Simulation summary

We ran HSE06 on the gallium telluride Ga<sub>2</sub>Te<sub>5</sub> (I4/m) and found that its computed least direct gap is 1.56 eV. Experimentally, Ga2Te5 (I4/m) has a smallest direct gap of 1.36 eV (film, optical absorption corrected for scattering). When the calcium lead oxide CaPb<sub>2</sub>O<sub>3</sub> (Pnma) is calculated with HSE06+D3, the computed least direct gap is 2.54 eV, the computed band gap with spin-orbit coupling is 2.45 eV, the density is 7.65 g/cm³ and the energy above competing phases is 62 meV/atom.